Calculated properties

1. SnGeCSi₅ [P222], +1.5% uniaxial strain parallel to [001]: r2SCAN mean density of states in a window of roughly ±0.2 eV centred on E_F 0.109 states/eV per atom, strain energy 1.763 meV per atom, applied uniaxial stress (σ > 0 for tension) 2.010 GPa
2. wurtzite MgS [P63mc]: r2SCAN volume 22.6 Å³ per atom [experimental value: MgS (Fm-3m): volume 17.61 Å³/atom (diffraction)]